Computed values

[r²SCAN+U] cubic MoBaCsF6 (F-43m): largest atomic moment = 1.76 μB, magnetisation = 0.18 T, lead of parallel spins over the best other order = 0.0 meV per magnetic atom
[DFT-r2SCAN] tetragonal CoTa4P (P4/mcc): net moment = 0.00 μB per atom
[r²SCAN+D4] tetragonal Sb2Te3 (antimony telluride) (P4/m): volume = 31.6 Å³ per atom [observed: Sb2Te3 (R-3m): volume 31.97 Å³/atom (302 K, diffraction)]
[DFT-r2SCAN] hexagonal yttrium oxysulfide (P-3m1): computed least direct gap = 3.76 eV
[r²SCAN+rVV10] monoclinic Ca(ClO4)2 (calcium perchlorate) (C2/c): density = 2.79 g/cm³, energy above competing phases = 93 meV/atom, cohesive energy = 3.23 eV/atom [observed: Ca(ClO4)2 (Pbca): density 2.651 g/cm³ (298 K)]
[r²SCAN+rVV10] cubic Bi2Ba6AsN (Fm-3m): computed band gap = 0.52 eV
[DFT-r2SCAN] trigonal YCa2N2 (P-3m1), wavelength: 633, thickness: 10: yellowness b* = -3, chroma C* = 6, share of sunlight that a flat surface absorbs = 72 %, transmittance of daylight through a film 10 nm thick = 66 %, width of the hyperbolic range of photon energy = 0.81 eV, contrast of the reflectance between polarisations at 633 nm = 10 points
[DFT-r2SCAN] Ce2AsO2 (P-3m1): largest atomic moment = 0.54 μB, magnetisation = 0.00 T, size of the spin polarisation at Fermi level = 0.0 %, lead of parallel spins over the best other order = -2 meV per magnetic atom
[DFT-r2SCAN] monoclinic KSbB2O6 (Cc): volume = 12.3 Å³ per atom [observed: volume 12.15 Å³/atom (293 K, diffraction)]
[DFT-r2SCAN] Y2Co2Ga (Immm): net moment = 0.48 μB per atom
[r²SCAN+U] LiCeO2 (P21/c) (remark: the magnetic order is undecided): net moment = 0.25 μB per atom
[DFT-r2SCAN] SrBi2F8 (C2/m): density = 6.93 g/cm³, energy above competing phases = 29 meV/atom, cohesive energy = 4.25 eV/atom
[DFT-r2SCAN] rhombohedral Li2CsP (R-3m): energy of formation = -0.65 eV per atom
[DFT-HSE06] orthorhombic AlCaSr2O4F (Fmmm): net moment = 0.00 μB per atom
[optB86b-vdW] hexagonal NbSeS (P63mc): net moment = 0.00 μB per atom
[r²SCAN+U+rVV10] monoclinic MnNaF4 (P21/c): volume = 12.6 Å³ per atom [observed: volume 12.78 Å³/atom (diffraction)]